Simulation summary

We ran WC on wurtzite BN and found that its direction-averaged hole mass m_h (harmonic mean) is 0.700 m_e.
We ran PET-OMat-S (machine-learned potential) on tetragonal TiSi2C3 [I-4m2] and found that its bulk modulus B_0 is 184 GPa.
When MgCu2-type ZrZn2 (-2% uniaxial strain along [001]) is calculated with r²SCAN, the cell volume per atom is 16.3 Å^3/atom. As measured, unstrained ZrZn2 (Fd-3m) has a volume of 16.86 Å³/atom (diffraction).
We ran PBEsol on cubic IrAsSe [P2_13] and found that its bulk modulus B_0 is 175 GPa.
When trigonal ScGaAlN3 [P3m1] is calculated with PET-MAD-S 1.6 (machine-learned potential), the cell volume per atom is 9.6 Å^3/atom.
When rhombohedral AlBN2 [R3m] (+1% uniaxial strain along [0001]) is calculated with PBEsol (remark: without LO-TO splitting), the highest Γ-point phonon frequency is 1002 cm⁻¹.
When vacancy-ordered double perovskite Rb2SnCl6 [Fm-3m] (at 2 GPa) is calculated with PBEsol, the cell volume per atom is 25.6 Å^3/atom. Experimentally, Rb2SnCl6 (Fm-3m) at ambient pressure has a volume of 28.94 Å³/atom (diffraction).
When tetragonal YAg2 [I4/mmm] is calculated with PBEsol, the bulk modulus B_0 is 88 GPa.